DFT results

With r2SCAN+rVV10, we obtain for ilmenite-type lithium metatantalate in No. 148 an atomic volume of 11.0 Å^3/atom. In the lab, LiTaO3 (R3c) shows a volume of 10.57 Å³/atom (293 K, diffraction).